Calculated properties

compound; space group; system; method; remark; highest phonon wavenumber at q = 0 (without LO–TO splitting) [1/cm]; observed
Na2PtSe2; Cmc21; [010] axis strained uniaxially by +1.2%; PET-MAD-S 1.6 (machine-learned potential); without LO-TO splitting; 226; -
ScCo2Sn; Fm-3m; -; r2SCAN meta-GGA; without LO-TO splitting; 264; -
MgHg2S3; Imm2; -; DFT (PBEsol); without LO-TO splitting; 344; -
In4GaP3Sb2; R3m; at 4 GPa; MACE-MPA-0 (machine-learned potential); without LO-TO splitting; 338; -
MgCd2ZnO4; Pmm2; -; PET-MAD-S 1.6+D3(BJ) (machine-learned potential); without LO-TO splitting; 536; -
2H-MoTe2; P63/mmc; at 3 GPa; r²SCAN+rVV10; without LO-TO splitting; 299; MoTe2 (P63/mmc) at ambient pressure: highest zone-centre phonon = 290 cm⁻¹ (micro-Raman)
MgCd3Hg2S6; P3m1; -; B3LYP; without LO-TO splitting; 356; -
Cu3AsS4; P-43m; +3% biaxial strain in the (111) plane, other dimensions held; PET-MAD-S 1.6 (machine-learned potential); without LO-TO splitting; 297; -
BeZn4Te5; R3m; -; r2SCAN meta-GGA; without LO-TO splitting; 464; -
LuSeF; P63/mmc; -; DFT (PBEsol); without LO-TO splitting; 351; -
MgCdZn2Se4; P-42m; -; PET-MAD-S 1.6+D3(BJ) (machine-learned potential); without LO-TO splitting; 309; -
B2CS; I-42d; -; DFT (PBEsol); without LO-TO splitting; 1023; -
KLiCu2Br4; I222; [010] axis strained uniaxially by +0.5%; PBEsol+D3; without LO-TO splitting; 353; -
Au2SiTe3; Cmc21; -; r²SCAN+D3(BJ); without LO-TO splitting; 373; -
AlB3N4; P-4m2; [110] axis strained uniaxially by -1.5%; DFT (PBEsol); without LO-TO splitting; 1169; -
FeAu3; I4/mmm; -; HSE06 hybrid DFT; without LO-TO splitting; 159; -
CuAgZn2; Fm-3m; -; AM05; without LO-TO splitting; 185; -
In4GaAs5; Imm2; -3% uniaxial strain along [100]; PET-OMAD-S (machine-learned potential); without LO-TO splitting; 243; unstrained In0.8Ga0.2As (alloy, F-43m): highest zone-centre phonon = 250 cm⁻¹ (far-infrared reflectivity)
Pd5Pt; P4/mmm; fixed Pd5Ni cell; r2SCAN meta-GGA; without LO-TO splitting; 242; -
Ca2LaTaO6; R-3; (0001) plane strained biaxially by -1.6%; r2SCAN meta-GGA; without LO-TO splitting; 783; -
V2Pd; P4/nmm; at 2 GPa; PET-OMat-S (machine-learned potential); without LO-TO splitting; 312; -
PbHgS2; Pmc21; fixed CdHgS2 cell; DFT (PBEsol); without LO-TO splitting; 289; -
Mo6PtIr; Pm-3; -; PET-OMAD-S (machine-learned potential); without LO-TO splitting; 255; -
TiRh2Li; P4/mmm; -; DFT (PBEsol); without LO-TO splitting; 490; -